Calculated properties

Q: What does SevenNet-l3i5 (machine-learned potential) give for AlLa2 (C2/c) (remark: doubtful: it relaxed to a cell whose proportions differ from the given one's by over 8%)?
A: The lowest optical phonon at the zone centre (negative if imaginary) is 17.72 cm⁻¹.

Q: What does PET-OMAD-S (machine-learned potential) give for orthorhombic Al3P2As (Imm2) (+0.8% biaxial strain in the (001) plane)?
A: The energy relative to the unstrained cell is 0.921 meV/atom and the mean in-plane stress, positive in tension is 0.864 GPa.

Task: estimate the PBEsol result for tetragonal ZrTi2TaGe2 (zirconium titanium tantalum germanide) (P4mm).
Answer: formation energy -0.65 eV per atom

Q: What does r²SCAN+D3(BJ) give for BeMn2O8 (P-3m1)?
A: The calculated smallest direct gap is 1.578 eV.

Q: What does rVV10 give for trigonal H2As2ZrO6 (P-3m1)?
A: The mean electron effective mass is 0.65 electron masses.

Task: estimate the AM05 result for SrIr2In2 (I4/mmm).
Answer: formation energy -0.24 eV per atom

Task: estimate the DD-RSH-CAM+SOC result for monoclinic Rb3KI8 (rubidium potassium iodide) (Cm).
Answer: calculated smallest direct gap 1.935 eV

Task: estimate the SOGGA11 result for cubic TaMoNiAl intermetallic (F-43m).
Answer: density of states within about 0.2 eV of the Fermi level 0.438 states/eV per atom and mean Fermi velocity 2.238 10⁵ m/s

Task: estimate the PET-MAD-S 1.6 (machine-learned potential) result for monoclinic Sn5SSeTe3 (Cm).
Answer: bulk modulus 28 GPa

Q: What does HSE06 give for tetragonal Pb5S4Te (I-4m2)?
A: The formation energy is -0.33 eV per atom.

Task: estimate the PBEsol result for trigonal KNa2At3 (P-3m1).
Answer: calculated smallest direct gap 2.547 eV

Task: estimate the r²SCAN result for trigonal SnSi3 (tin silicide) (P3m1).
Answer: lowest optical phonon at the zone centre (negative if imaginary) 75.38 cm⁻¹, mean lattice thermal conductivity at 300 K 55.92 W/(m K), lattice thermal conductivity across the c axis at 300 K 65.94 W/(m K), lattice thermal conductivity along the c axis at 300 K 35.88 W/(m K) and mean lattice thermal conductivity at 300 K with a single isotope of each element 64.84 W/(m K)

Q: What does r²SCAN+D3(BJ)-ATM give for CdZnSSe (Cm) (remark: doubtful: it includes the strain energy of another functional's geometry)?
A: The formation energy is -0.83 eV per atom.

Q: What does HSE06+D3 give for IrSF (R3m)?
A: The volume is 16.0 Å³ per atom.

Q: What does r²SCAN give for monoclinic SnPbSSe (P2/m) (-0.8% biaxial strain in the (010) plane)?
A: The lattice constant a is 7.290 Å, the lattice constant b is 4.270 Å, the lattice constant c is 7.292 Å, the density is 6.780 g/cm³, the mean distance to the nearest neighbour is 2.960 Å and the shortest distance from S to its first shell of neighbours is 2.941 Å.

Q: What does r²SCAN give for orthorhombic ZnHg2SSe2 (Imm2)?
A: The density is 7.042 g/cm³, the mean distance to the nearest neighbour is 2.468 Å, the lattice constant a is 4.133 Å, the lattice constant b is 12.60 Å, the lattice constant c is 5.950 Å and the mean distance from the Hg site to its 4 nearest neighbours is 2.639 Å.

Q: What does r²SCAN give for trigonal CaMg5Bi4 intermetallic (P-3m1)?
A: The volume is 28.9 Å³ per atom.

Q: What does PET-OMat-S (machine-learned potential) give for CoNi5 (Cmmm) (remark: without LO-TO splitting)?
A: The highest zone-center phonon frequency is 283 cm⁻¹.

Q: What does LDA give for 2H-WS2 (P63/mmc) (-3% uniaxial strain along [1-100])?
A: The volume is 16.8 Å³ per atom.
When unstrained WS2 (P63/mmc) is measured, the volume is 17.68 Å³/atom (diffraction).

Q: What does r²SCANh give for cubic SrCaSc4O8 (strontium calcium scandium oxide) (F-43m) (+1.5% biaxial strain in the (110) plane)?
A: The calculated smallest direct gap is 5.370 eV.

Q: What does HSE06 give for triclinic La4Se5S (P-1) (remark: doubtful: it includes the strain energy of another functional's geometry)?
A: The formation energy is -2.21 eV per atom.

Q: What does PBEsol give for rhombohedral RbLaIn2Cl6 (rubidium lanthanum indium chloride) (R3) (+1.6% biaxial strain in the (10-10) plane, other dimensions held)?
A: The static dielectric constant is 12.9.

Q: What does DD-r²SCANH give for tetragonal SnSiO4 (I-4) (+1.5% biaxial strain in the (001) plane)?
A: The calculated smallest direct gap is 7.992 eV.

Task: estimate the HSE06 result for tetragonal Ba2SbZnN (P4/mmm).
Answer: shear modulus (Hill average) 28.07 GPa, Young's modulus (Hill average) 69.29 GPa, elastic constant C11 87.93 GPa, elastic constant C12 12.92 GPa, elastic constant C13 21.06 GPa and elastic constant C33 109.1 GPa